First-principles data

Compound, Symmetry, System, experiment, Functional, Remark, Result
Y2Ru2O7, Fd-3m, -1% uniaxial strain along [001], -, r²SCAN, -, calculated density 6.251 g/cc; average nearest-neighbour interatomic distance 2.054 Å; smallest first-neighbour distance of yttrium 2.197 Å; longest Y bond length in the first coordination shell 2.440 Å; ⟨ε⊥⟩ 0.302 %
ordered CaSe0.1S0.1Te0.8, "C222, orthorhombic", -, -, GAM, doubtful: it includes the strain energy of another functional's geometry, formation energy from the elements -1.12 eV atom⁻¹
CaFeIrGe2, "I-4m2, tetragonal", -0.75% biaxial strain in the (100) plane, -, HISS, -, density of states N(E) averaged over approximately EF ± 0.2 eV 0.261 states/eV per atom; near-EF spin polarization 23.75 %; largest atomic spin magnetic moment 3.252 μ_B
Ag4SeF2, "I4/mmm, tetragonal", -, -, SevenNet-l3i5+D3(BJ) (machine-learned potential), -, formation energy from the elements -0.41 eV atom⁻¹
C3Cl3N3, "C2/c, monoclinic", at 4 GPa, -, DD-r2SCANH, -, calculated Eg (direct) 6.454 eV
Al7PAs6, R3m, -, -, PET-MAD-S 1.6 (machine-learned potential), -, formation energy from the elements -0.63 eV atom⁻¹
ZrSnS4, P-4m2, -2% uniaxial strain along [001], -, SCAN0, -, calculated bandgap energy 2.74 eV
PbFCl-type GdOCl, -, "+3% uniaxial strain along [001], other dimensions held", -, optB86b-vdW+U+SOC, -, largest atomic spin magnetic moment 6.803 μ_B; largest orbital moment magnitude on any atom 0.009 μ_B
Fe3CoPd2, "C2/m, monoclinic", -, -, AM05+SOC, -, density of states N(E) averaged over approximately EF ± 0.2 eV 0.834 states/eV per atom; largest atomic spin magnetic moment 2.788 μ_B; largest orbital moment magnitude on any atom 0.078 μ_B
CaCO3, "R32, rhombohedral", -, -, HSE, -, calculated Eg (direct) 7.359 eV
CO2, "Pbcn, orthorhombic", at 2 GPa, -, HSE06+D3, -, calculated bandgap energy 8.48 eV
Hf2Co3Si4, P-3m1, -, -, GGA-PBEsol, -, density of states N(E) averaged over approximately EF ± 0.2 eV 0.699 states/eV per atom
Mo6Al7, "R-3m, rhombohedral", -, -, r2SCAN+D3(BJ), -, volume per atom 14.6 Å^3/atom
K2MnBr4, "I4/mmm, tetragonal", on the lattice of Rb2MnBr4, -, TASK, -, largest atomic spin magnetic moment 4.562 μ_B
B2SbAs, "Cm, monoclinic", "+3% uniaxial strain along [100], other dimensions held", -, HSE, -, electron band mass 0.29 m0
Y2HgAl, "P4/mmm, tetragonal", -, -, PET-OMat-S (machine-learned potential), without LO-TO splitting, maximum zone-center phonon frequency (no LO-TO splitting) 227 cm⁻¹
Ba3Tb2O5Cl2, "I4/mmm, tetragonal", +1.2% biaxial strain in the (110) plane, -, r²SCAN, -, magnetic moment per atom 1.00 μB/atom
Rb2HfClBr5, I4mm, -, -, WC, -, calculated bandgap energy 3.06 eV
TiPt2S2Se4, Cm, -, -, r2SCAN+D3(BJ), -, calculated bandgap energy 0.55 eV
YPd5Te, P4/mmm, -, -, MACE-MPA-0 (machine-learned potential), -, Hill shear modulus 35.08 GPa; isotropic Young's modulus in the Voigt–Reuss–Hill (VRH) scheme 95.49 GPa; C11 143.8 GPa; C12 97.70 GPa; C13 97.57 GPa; C33 160.1 GPa
ZrMo2SiC4, P3m1, -, -, GGA-PBEsol, -, formation energy from the elements 0.12 eV atom⁻¹
Mg2Au3Ag4, "C2/m, monoclinic", -, -, MS-PBEl, -, volume per atom 17.2 Å^3/atom
LuAu2, P6/mmm, -, -, r²SCAN, without LO-TO splitting, maximum zone-center phonon frequency (no LO-TO splitting) 155 cm⁻¹
BaCuZn2, "Cmcm, orthorhombic", +1% biaxial strain in the (100) plane, -, r²SCAN, -, lattice parameter a 4.092 Å; b lattice parameter 11.88 Å; lattice parameter c 7.581 Å; calculated density 5.979 g/cc; average nearest-neighbour interatomic distance 2.689 Å; smallest first-neighbour distance of barium 3.193 Å
YCuO3, "R-3c, rhombohedral", -, -, GGA-PBEsol, -, calculated density 6.346 g/cc; average nearest-neighbour interatomic distance 1.993 Å; lattice parameter a 5.415 Å; lattice parameter c 12.40 Å; mean Y-site bond distance (CN = 3) 2.232 Å
Pb3O4, "P42/mbc, tetragonal", +1% biaxial strain in the (100) plane, -, r²SCAN, -, strain-induced change in total energy 0.471 meV atom⁻¹; avg. in-plane stress (+ = tension) 0.444 GPa
ZrNi2Cd3, "P6/mmm, hexagonal", on the lattice of ZrNi2Zn3, -, HSE, -, calculated bandgap energy 0.00 eV
MgCdHgS3, "C2221, orthorhombic", -, -, SG4, -, Hill shear modulus 16.23 GPa; isotropic Young's modulus in the Voigt–Reuss–Hill (VRH) scheme 44.60 GPa; Poisson's ratio (Voigt–Reuss–Hill average) 0.374; longitudinal wave velocity of the polycrystalline aggregate 4.030 km s⁻¹; transverse elastic wave velocity in the polycrystal 1.808 km s⁻¹
SrSnZnSb2, Cmc21, -, -, r²SCAN, -, lattice parameter a 4.722 Å; b lattice parameter 17.26 Å; lattice parameter c 7.344 Å; calculated density 5.718 g/cc; average nearest-neighbour interatomic distance 2.929 Å
La2AgAuO4, "P-1, triclinic", "+2% uniaxial strain along [010], other dimensions held", -, r²SCAN, -, electron band mass 0.64 m0
potarite (PdHg), -, -, "a = 3.026, c = 3.702 Å (X-ray diffraction), density = 14.88 g/cm³ (potarite, measured on natural mineral)", r²SCAN, -, lattice parameter a 3.056 Å; lattice parameter c 3.781 Å; calculated density 14.44 g/cc; average nearest-neighbour interatomic distance 2.871 Å; smallest first-neighbour distance of mercury 2.871 Å; longest Hg bond length in the first coordination shell 3.056 Å
C2H6Zn, "P21/c, monoclinic", at 2 GPa, -, HSE06+D3, -, calculated Eg (direct) 5.682 eV